Simulation summary

Lu2Si2O7 (P4_32_12)
functional: r2SCAN meta-GGA
computed least direct gap: 5.97 eV
observed: Lu2Si2O7 (C2/m): optical gap = 7.15 eV (10 K, exciton peak in synchrotron VUV luminescence excitation)

AgCd2InSe4 (I-42m)
functional: HSE06 hybrid DFT
computed least direct gap: 1.19 eV

BiGaO3 (R3c)
functional: r2SCAN+rVV10
computed least direct gap: 3.72 eV

LiMgAsO4 (Pnma)
functional: HSE06 hybrid DFT
computed least direct gap: 5.81 eV